Formula; Symmetry; System; Functional; Remark; Result; measured
ScMgPt2Al; I-4m2, tetragonal; -; SevenNet-0 (machine-learned potential); -; formation enthalpy -0.91 eV per atom; -
Sc2InGaN4; Pm; -; SevenNet-l3i5 (machine-learned potential); -; formation enthalpy -0.91 eV per atom; -
NiAs-type titanium monoselenide; -; -; PET-MAD-S 1.6 (machine-learned potential); -; frequency of the lowest Γ-point optical mode (negative values denote imaginary frequencies) 171.3 cm⁻¹; -
TiPtS2Se2; P-3m1, trigonal; at 3 GPa; rVV10; -; mean density of states in a window of roughly ±0.2 eV centred on EF 0.240 states/eV per atom; -
HfTaIn4; P4/mmm, tetragonal; +1% biaxial strain in the (001) plane; HSE06; -; cell volume per atom 22.7 Å³/atom; -
hexagonal yttrium disilicide; -; +1.2% shear strain between [0001] and [1-100]; PBEsol; -; frequency of the lowest Γ-point optical mode (negative values denote imaginary frequencies) 140.0 cm⁻¹; -
aluminium tantalate; C2/m, monoclinic; -; HSE06; -; calculated lowest direct bandgap 6.067 eV; -
Ti3Mo2Rh; P4/mmm, tetragonal; -; PET-OMAD-S (machine-learned potential); -; "elastic stiffness constant C44 32.35 GPa; Hill-averaged Poisson ratio 0.390; speed of sound (longitudinal, polycrystalline) 5.305 km/s; isotropic aggregate VS 2.255 km/s; Debye temperature (elastic) 308.1 K"; -
HgSnCl6; R-3, rhombohedral; -; r2SCAN; -; cell volume per atom 25.6 Å³/atom; -
TiAu2; I4/mmm, tetragonal; -; PBEsol; without LO-TO splitting; ω_max(Γ) 228 cm⁻¹; -
Zr3Pt2; P-3m1, trigonal; -; PBEsol; -; "mean density of states in a window of roughly ±0.2 eV centred on EF 1.118 states/eV per atom; Voigt–Reuss–Hill shear modulus 8.43 GPa; polycrystalline Young's modulus (Hill) 24.77 GPa; elastic stiffness constant C11 162.6 GPa; elastic stiffness constant C12 157.7 GPa; elastic stiffness constant C13 118.3 GPa"; -
GaO; I4/mmm; -; revPBE0; -; calculated VBM–CBM gap 3.55 eV; -
Sc4AsSb2Bi; P2/m; -; LDA; -; calculated VBM–CBM gap 0.00 eV; -
KNa4CuO2Se; P4/mmm, tetragonal; -; PBEsol; -; cell volume per atom 20.7 Å³/atom; -
Ga4As2BiP; I-4, tetragonal; +0.8% biaxial strain in the (110) plane; PET-OMat-S (machine-learned potential); -; cell volume per atom 25.5 Å³/atom; -
LiMgPdSn-type TiFeCoAl; -; -; PBEsol; -; cell volume per atom 11.8 Å³/atom; -
YZnIn5; P4/mmm, tetragonal; -; optB88-vdW; -; mean density of states in a window of roughly ±0.2 eV centred on EF 0.418 states/eV per atom; -
TaWS3Te; P3m1; +2% uniaxial strain along [1-100]; rVV10; without LO-TO splitting; ω_max(Γ) 374 cm⁻¹; -
Ti6RhNi; Pm-3, cubic; -; HSE06; -; mean density of states in a window of roughly ±0.2 eV centred on EF 0.859 states/eV per atom; -
silver tetracyanoborate; P-43m, cubic; -; PBEsol; -; cell volume per atom 18.4 Å³/atom; -
MnPtF6; R-3, rhombohedral; +3% uniaxial strain along [11-20]; HSE06; -; "unit-cell parameter a 5.381 Å; unit-cell edge length c 13.83 Å; density 5.171 g/cc; average nearest-neighbor distance ⟨dNN⟩ 1.955 Å; smallest first-neighbour distance of platinum 1.934 Å; longest center-to-vertex distance in the Pt coordination polyhedron 1.935 Å"; "unstrained MnPtF6 (LiSbF6 type, R-3): density 5.64 g/cm³ (powder); unstrained MnPtF6 (R-3): a = 5.09, c = 14.23 Å (diffraction)"
Fe3Al2Sn; P-3m1, trigonal; -; MACE-MPA-0 (machine-learned potential); -; cell volume per atom 13.0 Å³/atom; -
RbLiTe; P4/nmm, tetragonal; -; LDA; -; calculated VBM–CBM gap 2.00 eV; -
Ag2AlAsS4; P1, triclinic; -; HISS; -; cell volume per atom 22.2 Å³/atom; -